Computed values

We ran M06-SX on Mg6SnAl in P4/mmm, tetragonal and found that its theoretical energy band gap is 0.00 eV.
When Ti3Cu4 in I4/mmm is calculated with MS-B86bl, the theoretical energy band gap is 0.00 eV.
We ran LDA on MgSnO3 in P2_1/m, monoclinic ((001) in-plane biaxial strain of +3%) and found that its theoretical energy band gap is 1.58 eV. In experiments on MgSnO3 (phase not stated), the optical gap is 3.38 eV (film, direct allowed, spray-deposited from 1:1 Mg:Sn solution, annealed at 500 C, Tauc plot).
We ran PBEsol on ordered In0.6Al0.4P0.8Sb0.2 in Imm2, orthorhombic (in the unit cell of In3Al2P4As) and found that its theoretical energy band gap is 0.58 eV.
When BaB2HfO6 in R-3, rhombohedral (under uniaxial strain of -1% in the [11-20] direction) is calculated with M05-2X, the theoretical energy band gap is 9.77 eV.
We ran HSE12 on HfGeN2O in I4mm, tetragonal and found that its theoretical energy band gap is 1.40 eV.
When MgMo4AlC2 in P-6m2, hexagonal is calculated with HSE06, the theoretical energy band gap is 0.00 eV.
We ran HSE03+SOC on NbRuNiAl in I-4m2, tetragonal (P = 6 GPa) and found that its theoretical energy band gap is 0.00 eV.
We ran HSE06 on In4AsSb3 in R3m (on the lattice of In4PSb3) and found that its theoretical energy band gap is 0.00 eV.
When ordered Mg0.2Cd0.8S0.2Se0.8 in Imm2, orthorhombic is calculated with r2SCAN+D4, the theoretical energy band gap is 1.39 eV.
When ordered PbSe0.6Te0.4 in Immm, orthorhombic is calculated with r2SCAN+rVV10, the theoretical energy band gap is 0.63 eV.
When Ni5InP in P4/mmm, tetragonal is calculated with AM05, the theoretical energy band gap is 0.00 eV.
We ran HSE06 on Co3In2Ge in Cmmm, orthorhombic and found that its theoretical energy band gap is 0.00 eV.
We ran rev-vdW-DF2 on Ti4GeC2S in P-6m2, hexagonal and found that its theoretical energy band gap is 0.00 eV.
When TaCu2In in Fm-3m, cubic ((110) in-plane biaxial strain of +2%) is calculated with HSE06, the theoretical energy band gap is 0.00 eV.
When BeAg2TiO4 in I-42m, tetragonal is calculated with HSE06, the theoretical energy band gap is 2.83 eV.
We ran evGW0@r2SCAN on ordered Cs0.5K0.25Rb0.25AuSe in Imm2, orthorhombic and found that its theoretical energy band gap is 3.28 eV.
We ran r²SCAN on YPdP in P6_3/mmc, hexagonal (in the unit cell of LaPdP) and found that its theoretical energy band gap is 0.00 eV.
When TiNb2Mo3 in Cmmm, orthorhombic is calculated with LDA, the theoretical energy band gap is 0.00 eV.
When thortveitite (Sc2Si2O7) ((100) in-plane biaxial strain of -1.5%) is calculated with mBEEF, the theoretical energy band gap is 4.99 eV.
When Ba3SrTa2O9 in P-3m1, trigonal ((0001) biaxial strain, ε_∥ = +2%, ε_⊥ = 0) is calculated with HSE12s, the theoretical energy band gap is 5.05 eV.
We ran HSE06 on B3 BeS ([110] axis strained by +2%, remaining dimensions unchanged) and found that its theoretical energy band gap is 4.09 eV. Experimentally, unstrained BeS (F-43m) has a band gap of 5.5 eV.
We ran HSE06 on MgPb2SnTe4 in C2/m, monoclinic and found that its theoretical energy band gap is 0.67 eV.
When 2H-NbSe2 ((0001) in-plane biaxial strain of +4.5%) is calculated with rVV10, the theoretical energy band gap is 0.00 eV. When unstrained NbSe2 (P63/mmc) is measured, the band gap is 0 eV (a metal, no gap).
When ZrGeO4 in Cmmm, orthorhombic ((001) in-plane biaxial strain of +0.75%) is calculated with r2SCANh, the theoretical energy band gap is 2.87 eV.
We ran HSE06 on Ge9C in R3m, rhombohedral (under uniaxial strain of -1.6% in the [0001] direction) and found that its theoretical energy band gap is 0.00 eV.
When TlGaF6 in R-3, rhombohedral is calculated with HSE06, the theoretical energy band gap is 5.00 eV.
When BaCu4As2 in Cmmm, orthorhombic (P = 10 GPa) is calculated with HSE06, the theoretical energy band gap is 0.00 eV.
We ran r²SCAN on Hf2V3Ni in R-3m and found that its theoretical energy band gap is 0.00 eV.
We ran revPBE0 on Cs2NaInF6 in Fm-3m, cubic and found that its theoretical energy band gap is 8.49 eV.
When TiO2 in Pna2_1, orthorhombic ([010] axis strained by +2%, remaining dimensions unchanged) is calculated with HSE06, the theoretical energy band gap is 4.85 eV. Experiment gives unstrained TiO2 (phase not stated) a band gap of 3.2 eV (bulk).
We ran B3LYP on cinnabar CdTe in P3_121, trigonal and found that its theoretical energy band gap is 1.26 eV. Experiment gives CdTe (phase not stated) a band gap of 1.5 eV (unstressed).